BEEF-vdW gives Ca2Rh3Zn in R-3m an electronic density of states near the Fermi level (within about 0.4 eV) of 0.862 states/eV per atom.
hybrid DFT (HSE06) gives NpH2 in Fm-3m (remark: not the ground state) a computed bandgap energy of 0.00 eV.
DFT (r2SCAN) gives neutral Nb_Ag (site 2 of 3) in ordered Ag3Ta0.5Nb0.5S4 in P-4m2, tetragonal (supercell of 32 atoms) a mean outward NN displacement Δr around the defect of -0.166 Å and a greatest distance moved by any host atom of 0.209 Å.
DFT (r2SCAN) predicts that Mn_Hf in HfPt3Pd4 in C2/m, monoclinic (substitution level 1/4) has an electronic density of states near the Fermi level (within about 0.4 eV) of 0.857 states/eV per atom, a near-EF spin polarization of -0.74 %, a net spin magnetic moment per cell of 5.546 Bohr magnetons and a largest local magnetic moment (spin contribution) of 4.271 Bohr magnetons.
PBEsol+SOC gives a (110)-oriented surface of K3ReH6 in Fm-3m, cubic (6.0 Å thick film) a surface energy of 0.28 J m⁻².
vdW-DF2 predicts that NbCo4Pt in F-43m, cubic has an electronic density of states near the Fermi level (within about 0.4 eV) of 1.487 states/eV per atom, a near-EF spin polarization of -54.27 % and a largest local magnetic moment (spin contribution) of 1.131 Bohr magnetons.
PET-OMat-S (machine-learned potential) predicts that neutral Vac_Bi in AuNiBi2 in P-3m1, trigonal (36-atom supercell, referenced to the pure elements) has a formation enthalpy of 1.43 eV.
optB88-vdW gives a (001)-oriented surface of Mg2LaPd in Cmcm, orthorhombic (12.4 Å thick film) (remark: doubtful: it includes the strain energy of another functional's geometry) a surface energy of 0.93 J m⁻².
DFT (PBEsol) gives Pd3AuBi2Sb6 in R-3, rhombohedral a lowest Γ-point phonon frequency excluding acoustic modes (imaginary reported as negative) of 38.15 cm^-1.
r²SCAN+SOC gives neutral Vac_Au in Ti2MoAu in Fm-3m, cubic (supercell of 32 atoms) an electronic density of states near the Fermi level (within about 0.4 eV) of 0.736 states/eV per atom.
DFT (r2SCAN) predicts that Cd substituting for Al (next to 6 Al, 2 Mo, 2 Rh and 2 W) in WMoRhAl5 in P4/mmm (1 in 20) has an electronic density of states near the Fermi level (within about 0.4 eV) of 0.616 states/eV per atom.
hybrid DFT (HSE06) gives Fe_Ti in Ti2C in I4_1/amd, tetragonal (substitution level 1/16) an electronic density of states near the Fermi level (within about 0.4 eV) of 0.358 states/eV per atom, a near-EF spin polarization of 12.18 %, a net spin magnetic moment per cell of 3.475 Bohr magnetons and a largest local magnetic moment (spin contribution) of 3.043 Bohr magnetons.
hybrid DFT (HSE06) gives a neutral B vacancy (site 1 of 2) in NdAl3B4O12 in R32 (40-atom cell) (remark: doubtful) a computed maximum gap around the Fermi energy of 3.355 eV, a computed energy separation between the highest filled and lowest empty states of 0.689 eV and a net spin magnetic moment per cell of 7 Bohr magnetons.
vdW-DF-C09 predicts that a vanadium atom occupying a Ge lattice site (site 1 of 2) in GeS2 in Fdd2, orthorhombic (substitution level 1/12) (remark: doubtful: it includes the strain energy of another functional's geometry) has a substitutional energy of -0.82 eV.
DFT (r2SCAN) gives a (10-10)-oriented surface of CoIn8 in P-62m, hexagonal (13.5 Å thick film) a mean NN distance of 2.802 Å, an extent of the slab's atomic coordinates along the surface normal of 11.29 Å and a minimum distance between any two atoms of 2.704 Å.
DFT (r2SCAN) predicts that S substituting for O (2-fold site) in WInO4 in P21/c (1 in 16) has a substitutional energy of 3.76 eV.
DFT (r2SCAN) predicts that a neutral In vacancy (next to 3 Ag and 6 In) in Au3Ag3In2 in P3m1 (32-atom cell) has an electronic density of states near the Fermi level (within about 0.4 eV) of 0.318 states/eV per atom.
r²SCANh gives 15R-SiC in R3m a computed maximum gap around the Fermi energy of 2.912 eV and a computed energy separation between the highest filled and lowest empty states of 2.912 eV. Experimentally, it has a band gap of 3.0 eV (15R, indirect).
SevenNet-0 (machine-learned potential) predicts that MnVCo4Sn6 in Immm has an aggregate shear-wave velocity VS of 2.112 km/s and a θD^el of 270.2 K.
DFT (LDA) predicts that a (001)-oriented surface of HfVGe in P4/nmm, tetragonal (7.2 Å thick film) has a work function of 3.58 eV.
HSE03 gives a (110)-oriented surface of CrPd8 in I4/mmm, tetragonal (11.6 Å thick film) (remark: not the ground state; doubtful: it includes the strain energy of another functional's geometry) a surface energy of 1.42 J m⁻².
N12 gives a (010)-oriented surface of CuInS2 in Pnma, orthorhombic (9.5 Å thick film) (remark: doubtful: it includes the strain energy of another functional's geometry) a surface energy of 0.32 J m⁻².
HISS gives a (100)-oriented surface of ordered InP0.4As0.6 in I-4m2, tetragonal (6.4 Å thick film) a computed bandgap energy of 1.23 eV. Experiment gives InP0.4As0.6 (alloy, F-43m) a band gap of 0.79 eV (film, 77 K, photoluminescence).
DFT (LDA) predicts that neutral Al_As (site 2 of 3) in Ga5AlAs3Sb3 in Pm, monoclinic (supercell of 24 atoms) has a computed energy separation between the highest filled and lowest empty states of 0.000 eV.